When CuHg2InSe4 [Cm] is calculated with HISS, the mean atomic volume is 27 Å^3/atom.

When I2 K1 Tl1 [No. 160] (uniaxial [11-20] strain of +1.5%) is calculated with HSE06, the mean atomic volume is 46 Å^3/atom.

We ran r2SCAN on AlVO<sub>4</sub> (aluminum vanadate) [No. 63] and found that its mean atomic volume is 11 Å^3/atom.

When Cd1 Mg3 Te4 [No. 215] (uniaxial [111] strain of -1%) is calculated with PBEsol, the mean atomic volume is 33 Å^3/atom.

We ran SevenNet-l3i5 (machine-learned potential) on Li2 Pb1 Sb2 Sr1 [No. 164] and found that its mean atomic volume is 27 Å^3/atom.

We ran PET-OMAD-S (machine-learned potential) on Al3NPAs [Imm2] and found that its mean atomic volume is 17 Å^3/atom.

When As1 In6 N1 P4 [No. 146] (-2% equibiaxial strain in (0001)) is calculated with r2SCAN+rVV10, the mean atomic volume is 23 Å^3/atom.

When zinc-blende InSb [F-43m] (-1% uniaxial strain along [110]) is calculated with r2SCAN, the mean atomic volume is 35 Å^3/atom. Experiment gives unstrained InSb (F-43m) a volume of 33.85 Å³/atom (diffraction).